* Al3GaSb2As2 (space group Fmm2, no. 42), +1.6% equibiaxial strain in (001): PBE atomic volume 27.2 Å³ per atom
* IrCo3 (space group P-6m2, no. 187): PBEsol magnetization M 1.33 μ_B/atom
* Sn3GeSi (space group R3m, no. 160), -1% equibiaxial strain in (0001): LDA calculated band gap 0.00 eV
* ZnLu2O4 (space group I4/mmm, no. 139): PBEsol atomic volume 11.9 Å³ per atom
* high-temperature Ru2Ge3: PBEsol density 9.278 g cm⁻³, average distance from each atom to its closest neighbor 2.400 Å, cell length a 5.709 Å, lattice constant c 9.224 Å, average distance from the Ge site to the atoms in its nearest-neighbour shell 2.462 Å; vs expt.: a = 5.67, c = 9.184 Å (diffraction); Ru2Ge3 (orthorhombic, Pbcn): density = 9.23 g/cm³
* In4AlSb5 (space group Cm, no. 8): PBEsol atomic volume 33.5 Å³ per atom
* Ba2ZrSnO6 (space group P4/mmm, no. 123), +2.4% biaxial strain in (001), no Poisson relaxation: MACE-MPA-0 (machine-learned potential) strain energy Es 16.62 meV/atom, direction-averaged in-plane stress σip (positive for tension) 6.863 GPa
* ScSe (space group P-3m1), +2% biaxial strain in the (0001) plane, other dimensions held: PBE+D3(BJ) density of states within about 0.4 eV of the Fermi energy 0.477 states/eV per atom, strain energy Es 7.148 meV/atom, direction-averaged in-plane stress σip (positive for tension) 2.593 GPa
* scandium tantalate (space group Cmc2_1, no. 36), P = 12 GPa: PBE atomic volume 11.7 Å³ per atom
* La2RuFeSi2 (space group P-4m2, no. 115): PBEsol formation energy per atom -0.70 eV atom⁻¹
* magnesium tin nitride (space group P3m1, no. 156): PBE+D3(BJ) atomic volume 14.1 Å³ per atom
* NiHgF3 (space group Pm-3m, no. 221), ↑↓↑↓ spin stacking of (110) planes: LDA magnetization M 0.00 μ_B/atom
* indium(I) chloride, two-dimensional crystal: revPBE electron affinity χ 2.31 eV
* rubidium lead triiodide (space group Cmcm, no. 63): PBEsol atomic volume 42.5 Å³ per atom
* cadmium metastannate (space group C2/m, no. 12), -3.6% biaxial strain in (001), no Poisson relaxation: PBEsol (remark: doubtful) hole effective mass (harmonic mean over directions) 3.362 m0, strain energy Es 31.56 meV/atom
* Li2CdSnSi2 (space group R3m, no. 160): PBE density of states within about 0.2 eV of the Fermi energy 0.163 states/eV per atom